Calculated properties

full-Heusler InCu2Mn by r²SCAN+rVV10 → volume 14.5 Å³/atom; vs measured: volume = 15.02 Å³/atom (diffraction)
Cs2Rb2Cd4SbAs3 (space group I4mm) by DFT (r2SCAN) → volume 32.3 Å³/atom
Nb5Ta3Sc (space group Imm2) by hybrid DFT (HSE06) → volume 18.6 Å³/atom
Mg2Cu7Ca3 (space group R-3m) by MACE-MPA-0 (machine-learned potential) → volume 18.1 Å³/atom
PtCoSi2 (space group P21) by MACE-MPA-0 (machine-learned potential) → volume 12.7 Å³/atom
SnCd2Cu2Ag2GeSe8 (space group C2) by DFT (r2SCAN) → volume 25.5 Å³/atom
GaCo2Nb2Sb (space group I-42d) by DFT (r2SCAN) → volume 16.4 Å³/atom
Pd3Au4Mn2 (space group C2/m) by HSE03 (remark: not the ground state) → volume 16.4 Å³/atom